- 2H-MoSe2 (space group P63/mmc): PBE+D3 computed band gap 0.74 eV [experiment: band gap = 1.1 eV (layer-type)]
- RbSc(SeO$_3$)$_2$ (space group P6$_3$mc, No. 186): r2SCANh computed least direct gap 5.66 eV [experiment: optical gap = 4.9 eV (298 K, UV-vis diffuse reflectance)]